Calculated properties

According to PBEsol, NaLa2TlS4 [P2/m] has a volume per atom of 26.8 A^3/atom. At the r2SCAN level, tetragonal Sr$_2$IrPt$_3$In$_4$ intermetallic [P-4m2] (at 6 GPa) (remark: doubtful) shows a mean density of states in a window of roughly ±0.2 eV centred on E$_F$ of 0.466 states/eV per atom. At the DD-RSH-CAM level, triclinic AsF$_4$ [P1] shows a calculated electronic band gap of 9.67 eV. According to r2SCAN, Ti2MnFe [Pm-3m] (remark: doubtful) has a mean density of states in a window of roughly ±0.4 eV centred on E$_F$ of 0.616 states/eV per atom, a DOS spin polarization near E$_F$ of -59.11 %, an arithmetic mean of the Voigt and Reuss shear moduli of 82.07 GPa, a Young's modulus (Voigt–Reuss–Hill average) of 183.0 GPa, a highest Γ-point phonon frequency of the simulation cell of 312.4 1/cm and a max. atomic spin moment m$_s$ of 1.963 Bohr magnetons. At the PET-OMAD-S (machine-learned potential) level, monoclinic Ba$_2$Zn$_2$Pb intermetallic [C2/c] shows a formation energy of -0.29 eV/atom. According to PBEsol, monoclinic yttrium scandium indium nitride (YSc$_2$In$_2$N$_5$) [C2/m] has a directionally averaged hole effective mass (harmonic mean) of 0.552 m0 and an energy relative to the Imm2 ordering of -5.848 meV atom⁻¹. According to r2SCAN, monoclinic titanium vanadium carbide (Ti$_2$V$_2$C$_3$) [C2/m] has a shortest bond length from C to its first coordination sphere of 2.004 angstrom and a longest center-to-vertex distance in the C coordination polyhedron of 2.181 angstrom. According to PBEsol, FePt2Zn [Pmmm] (spins 120° spiral) has an average distance from each atom to its closest neighbor of 2.650 angstrom. At the PBEsol level, orthorhombic TiWCo$_5$NiAl$_4$ [Pmmm] shows a mean density of states in a window of roughly ±0.4 eV centred on E$_F$ of 0.737 states/eV per atom. According to MACE-MPA-0 (machine-learned potential), trigonal ordered Hg$_{0.25}$Zn$_{0.75}$S$_{0.875}$Se$_{0.125}$ [P3m1] has a volume per atom of 22.2 A^3/atom. According to HSE06, orthorhombic ordered Cu$_2$Cd$_{0.5}$Hg$_{0.5}$Cl$_4$ [Amm2] (on the lattice of Cu4CdHgBr8) has a calculated min. direct gap of 1.961 eV. According to HSE06, trigonal Li$_2$ThBi$_2$ intermetallic [P-3m1] (at 2 GPa) has a volume per atom of 26.9 A^3/atom. According to rVV10, cubic CoFe$_7$ intermetallic [Fm-3m] has a mean density of states in a window of roughly ±0.2 eV centred on E$_F$ of 1.624 states/eV per atom, a DOS spin polarization near E$_F$ of 21.28 % and a max. atomic spin moment m$_s$ of 1.215 Bohr magnetons. According to PBEsol, orthorhombic TiAlRu intermetallic [Pmma] has a mean density of states in a window of roughly ±0.4 eV centred on E$_F$ of 0.660 states/eV per atom, an arithmetic mean of the Voigt and Reuss shear moduli of 65.18 GPa, a Young's modulus (Voigt–Reuss–Hill average) of 171.0 GPa, a Poisson's ratio (Hill) of 0.311, an aggregate compressional wave velocity V$_P$ of 6.013 km/s and a transverse acoustic velocity v$_T$ in polycrystalline form of 3.146 km/s. In the lab, unstrained NbS (WC type, P-6m2) shows a = 3.32, c = 3.23 Å (S-poor, in equilibrium with Nb, X-ray powder diffraction). At the r2SCAN level, hexagonal niobium sulfide (NbS) [P-6m2] (+1.5% uniaxial strain along [1-100]) shows a unit-cell edge length a of 3.335 angstrom, a c-axis lattice parameter of 3.302 angstrom, a calculated density of 6.590 g/cc, an average distance from each atom to its closest neighbor of 2.526 angstrom, a shortest bond length from S to its first coordination sphere of 2.526 angstrom and a longest center-to-vertex distance in the S coordination polyhedron of 2.535 angstrom. At the r2SCAN level, orthorhombic MnSnSb$_2$O$_8$ [Cmmm] (remark: not the ground state) shows a volume per atom of 11.9 A^3/atom. Experimentally, unstrained TiB (Pnma) has a band gap of 0 eV (a metal, no gap). According to AM05, FeB-type TiB (+1.5% uniaxial strain along [100]) has a calculated electronic band gap of 0.00 eV. According to r2SCAN, Ba3CaSn2O9 [P-3m1] has a calculated electronic band gap of 0.00 eV. According to TM, hexagonal LaGdNi$_4$Ga$_2$ intermetallic [P-6m2] has a mean density of states in a window of roughly ±0.2 eV centred on E$_F$ of 0.647 states/eV per atom, a DOS spin polarization near E$_F$ of 1.88 % and a max. atomic spin moment m$_s$ of 6.798 Bohr magnetons. Measurements on unstrained Ba2LaRuO6 (P-1) find an ordered moment of 1.96 μB (powder, for Ru, neutron diffraction). According to vdW-DF2, Ba2LaRuO6 [R-3] (-1.6% uniaxial strain along [1-100]) has a max. atomic spin moment m$_s$ of 1.907 Bohr magnetons. According to DD-r2SCANH, cubic manganese titanium fluoride (MnTiF$_6$) [Fm-3m] (-1% biaxial strain in the (111) plane) has a net magnetization of 0.62 Bohr magnetons per atom. Experimentally, SiO2 (amorphous) has an electron mass of 0.5 m_e (film, tunnelling effective mass, thermally grown thin oxide, Fowler-Nordheim tunnelling). According to GLLB-SC, hexagonal SiO$_2$ [P6$_2$22] (-0.8% uniaxial strain along [0001]) has a conduction-band effective mass of 0.56 m0. According to PBEsol+DMFT, tetragonal VSn$_4$ intermetallic [I-42m] has a largest screened d-shell local moment in the paramagnetic phase of 0.886 Bohr magnetons, a largest instantaneous d-shell magnetic moment of 2.123 Bohr magnetons and a mass enhancement factor of 1.600. According to PBEsol, orthorhombic zirconium iridium silicide (ZrIr$_2$Si) [Cmcm] (-2.25% biaxial strain in the (010) plane) has a mean density of states in a window of roughly ±0.2 eV centred on E$_F$ of 0.560 states/eV per atom, an elastic strain energy of 23.60 meV atom⁻¹ and a mean in-plane stress (negative in compression) of -11.05 GPa.